Task: estimate the rev-vdW-DF2 result for α-AuO2F6 (at 4 GPa).
Answer: largest local spin magnetic moment μ_spin 0.419 Bohr magnetons

Q: What does HSE06+D3(BJ) give for orthorhombic RuNO2F6 (Cmmm) (at 6 GPa)?
A: The largest local spin magnetic moment μ_spin is 1.859 Bohr magnetons.

Task: estimate the TASK result for TaV2MoSe6 (R3) (at 5 GPa) (remark: doubtful).
Answer: largest local spin magnetic moment μ_spin 2.456 Bohr magnetons

Q: What does DFT-PBEsol give for trigonal Na2NiO2 (P-3m1)?
A: The largest local spin magnetic moment μ_spin is 1.012 Bohr magnetons.

Q: What does WC+U give for rhombohedral NiSnF6 (R-3) (at 5 GPa)?
A: The largest local spin magnetic moment μ_spin is 1.820 Bohr magnetons.

Task: estimate the DFT-HSE06 result for rhombohedral NiRhF6 (R-3) (-1.2% biaxial strain in the (0001) plane).
Answer: largest local spin magnetic moment μ_spin 1.788 Bohr magnetons

Q: What does rVV10 give for rhombohedral MgVI4 (R-3m) (+3.6% uniaxial strain along [11-20], other dimensions held)?
A: The largest local spin magnetic moment μ_spin is 2.792 Bohr magnetons, the E_strain is 6.734 meV/atom and the tension-positive uniaxial stress is 1.722 GPa.

Task: estimate the PBE0 result for FeO2 (P42nm) (-0.8% uniaxial strain along [100]).
Answer: largest local spin magnetic moment μ_spin 1.871 Bohr magnetons

Q: What does DFT-HSE06 give for tetragonal Na2Fe2OTe2 (I4/mmm) (on the lattice of Na2Fe2OSe2)?
A: The largest local spin magnetic moment μ_spin is 3.468 Bohr magnetons.

Experimentally, RbVCl3 (P63/mmc) has an ordered moment of 2.31 μB (for V, neutron diffraction).
Q: What does WC give for RbVCl3 (P63/mmc) (remark: not the ground state)?
A: The largest local spin magnetic moment μ_spin is 2.423 Bohr magnetons.

Task: estimate the r2SCAN+rVV10 result for rhombohedral NaRuF6 (R-3) (+1% biaxial strain in the (0001) plane, other dimensions held).
Answer: largest local spin magnetic moment μ_spin 2.188 Bohr magnetons

Experiment gives RbFeSe2 (C2/c) an ordered moment of 2.66 μB (for Fe, moment perpendicular to chain).
Q: What does r2SCAN0 give for RbFeSe2 (C2/c)?
A: The largest local spin magnetic moment μ_spin is 3.812 Bohr magnetons.

In the lab, unstrained CuCrO2 (R-3m) shows an ordered moment of 2.8 μB (single crystal, for Cr, 5 K, neutron diffraction).
Q: What does DFT-HSE06 give for orthorhombic CuCrO2 (Cmcm) (+3% uniaxial strain along [100], other dimensions held)?
A: The largest local spin magnetic moment μ_spin is 2.860 Bohr magnetons.

Task: estimate the r2SCAN0 result for orthorhombic Al3VO4Cl4 (Fmm2) (on the lattice of Sc3VO4Cl4).
Answer: largest local spin magnetic moment μ_spin 1.711 Bohr magnetons

As measured, MnO2 (rutile, P42/mnm) has an ordered moment of 2.34 μB (for Mn, neutron scattering).
Task: estimate the DFT-HSE06 result for orthorhombic MnO2 (Pnnm).
Answer: largest local spin magnetic moment μ_spin 2.654 Bohr magnetons

Q: What does BLYP+U give for GdCuO2 (P63/mmc) (at 4.5 GPa)?
A: The largest local spin magnetic moment μ_spin is 6.833 Bohr magnetons.

Task: estimate the SCAN+rVV10 result for rhombohedral CdRhF6 (R-3).
Answer: largest local spin magnetic moment μ_spin 0.725 Bohr magnetons

Q: What does DFT-r2SCAN give for monoclinic InNiO2 (C2/m) (remark: doubtful: two programs disagree under PBEsol)?
A: The largest local spin magnetic moment μ_spin is 1.038 Bohr magnetons.

Task: estimate the v2-sregTM result for Ba3CaFeRuO9 (P3m1).
Answer: largest local spin magnetic moment μ_spin 2.233 Bohr magnetons

Q: What does LDA+U give for rhombohedral NiSnO3 (R-3) (-2.25% uniaxial strain along [11-20])?
A: The largest local spin magnetic moment μ_spin is 1.773 Bohr magnetons.

Q: What does SCAN+rVV10 give for MgVO3 (Cmcm) (-3% uniaxial strain along [001], other dimensions held)?
A: The largest local spin magnetic moment μ_spin is 1.008 Bohr magnetons.

Q: What does DFT-HSE06 give for orthorhombic Li2VI3F (Immm)?
A: The largest local spin magnetic moment μ_spin is 2.363 Bohr magnetons.

Task: estimate the r2SCAN+rVV10 result for Ba2TiMnO6 (Fm-3m) (on the lattice of Ba2ZrMnO6).
Answer: largest local spin magnetic moment μ_spin 2.706 Bohr magnetons

Task: estimate the DFT (LDA) result for tetragonal Tl2MnSnTe4 (I-42m).
Answer: largest local spin magnetic moment μ_spin 4.304 Bohr magnetons